Calculated properties

With PW91, we obtain for InGaAlAs$_3$ in P3m1 an average volume per atom of 26.0 Å3/atom.

Calculations on rock-salt CaS in Fm-3m with DFT-r2SCAN yield an average volume per atom of 23.2 Å3/atom. In the lab, it shows a volume of 23.03 Å³/atom (diffraction).

With MACE-MPA-0 (machine-learned potential), we obtain for NiCu in P$\bar{6}$m2 an average volume per atom of 11.4 Å3/atom.

Calculations on HfMoS2Te2 in P3m1 (+0.8% biaxial strain in the (0001) plane) with rev-vdW-DF2 yield an average volume per atom of 23.5 Å3/atom.